Simulation summary

SrZn₂Sn₂ (#129); r2SCAN; (ρλ)_max (worst transport axis): 139 ×10⁻¹⁶ Ω m²
C₃₆H₃₄N₄O₄ (#2); HSE06; calculated energy band gap: 2.05 eV
Na₆Mg(SO₄)₄ (#14); r2SCAN; S–O nearest-neighbor distance: 1.47 Å; Mg–O nearest-neighbor distance: 2.07 Å; Na–O nearest-neighbor distance: 2.30 Å
Ta₂Ga₃ (#12); r2SCAN; bare intraband plasma frequency ħω_p: 4.29 eV; smallest principal Drude plasma energy ħω_p: 3.43 eV; lowest volume plasmon energy E_p: 18.64 eV; solar absorptance of an opaque sample: 46 %; daylight transmission at 10 nm thickness: 22 %; hyperbolic window width: 0.00 eV
Ti₂NiPd (#6); r2SCAN; mean Bader effective charge Q_B of Ti: 1.29 e; mean Bader effective charge Q_B of Ni: -1.14 e; mean Bader effective charge Q_B of Pd: -1.45 e
C₅H₁₅NO₇P₂ (#2); r2SCAN+rVV10; bulk modulus divided by modulus of rigidity: 2.22; longitudinal elastic wave velocity (v_l): 4.47 km s⁻¹; speed of sound (transverse waves): 2.37 km s⁻¹; Debye sound velocity v_D: 2.65 km s⁻¹; Debye temperature θ_D: 388 K; minimum lattice thermal conductivity: 1.2 W m-1 K-1
TiAu₆Al₂ (#69); r2SCAN; calculated energy band gap: 0.00 eV
CsRa₂Ni₂F₉ (#160); r2SCAN+U; energy above hull (E_hull): 5 meV atom⁻¹; crystallographic density D_x: 6.63 g cm⁻³; formation energy with SOC: -3.197 eV/atom
NaAgBe₂F₆ (#15); r2SCAN; hole effective mass m_h* at 9° from the (001) normal: 22 m_e; effective mass of holes at 9° to the a-axis: 48 m_e
Rb₄SrU₃S₁₂ (#229); r2SCAN+rVV10 shifted to the HSE06 gap; α at 589 nm (direct transitions only): 33 per μm; ideal solar conversion efficiency of a 0.5 micron thick PV cell without phonon-assisted absorption: 32.6 %
AgMgF₃ (#62); r2SCAN; Mg–F nearest-neighbor distance: 1.98 Å; Ag–F nearest-neighbor distance: 2.41 Å
Pt₂TaAl (#123); r2SCAN; Pt–Al nearest-neighbor distance: 2.62 Å; Pt–Ta nearest-neighbor distance: 2.86 Å
Cu₂NiGeTe₄ (#121); r2SCAN+rVV10; (ρλ)_max (worst transport axis): 31.7 ×10⁻¹⁶ Ω m²
LaNiNpO₆ (#163); r2SCAN+U; energy above hull (E_hull): 59 meV atom⁻¹; crystallographic density D_x: 6.84 g cm⁻³
chromium phosphorus tetrasulfide (#12); r2SCAN+rVV10 shifted to the HSE06 gap; refractive index (589 nm, nearly ⊥ bc plane): 2.91; refractive index at 589 nm in a direction 5° from the b axis: 3.91; refractive index at 589 nm at 6° to the c axis: 4.28
Zr4GaSn (P4/mcc); r2SCAN; mean Bader effective charge Q_B of Zr: 0.78 e; mean Bader effective charge Q_B of Ga: -1.64 e; mean Bader effective charge Q_B of Sn: -1.47 e
C₁₆H₁₂F₂N₂O₂ (#2); r2SCAN+rVV10; mean Bader effective charge Q_B of C: 0.30 e; mean Bader effective charge Q_B of H: 0.14 e; mean Bader effective charge Q_B of O: -1.20 e; mean Bader effective charge Q_B of N: -1.33 e; mean Bader effective charge Q_B of F: -0.69 e
Ta2NiS4 (P-3m1); r2SCAN+rVV10 (remark: metallic, and in good metals electrons carry most of the heat); bulk modulus divided by modulus of rigidity: 1.67; longitudinal elastic wave velocity (v_l): 4.14 km s⁻¹; speed of sound (transverse waves): 2.39 km s⁻¹; Debye sound velocity v_D: 2.65 km s⁻¹; Debye temperature θ_D: 310 K; minimum lattice thermal conductivity: 0.77 W m-1 K-1
La₈Te (#189); r2SCAN; E_form: -0.36 eV/atom
Bi2NiZrO6 (P21/c); r2SCAN+U; absolute value of eQV_zz/h at the nickel nucleus: 4.12 MHz; highest-frequency Ni NQR line: 2.16 MHz; electric field gradient V_zz at Zr: 1.71 ×10²¹ V/m²; EFG asymmetry parameter η at the Zr site: 0.85; absolute value of eQV_zz/h at the zirconium nucleus: 7.27 MHz; highest-frequency Zr NQR line: 1.97 MHz
Cs₄RbCuSb₂ (#166); r2SCAN+rVV10; atomic volume: 42.6 Å³ per atom
CsTe₂O₆ (#227); r2SCAN; atomic volume: 15.8 Å³ per atom [lab value: volume = 15.27 Å³/atom (233 K, diffraction)]
Sr₂Mg₃In₄Al (#115); r2SCAN; electric field gradient V_zz at Sr: 2.25 ×10²¹ V/m²; EFG asymmetry parameter η at the Sr site: 0.76; absolute value of eQV_zz/h at the strontium nucleus: 16.6 MHz; highest-frequency Sr NQR line: 2.63 MHz; electric field gradient V_zz at Al: -0.31 ×10²¹ V/m²; EFG asymmetry parameter η at the Al site: 0.00
Tl₂GeF₄ (#42); r2SCAN; E_form: -2.02 eV/atom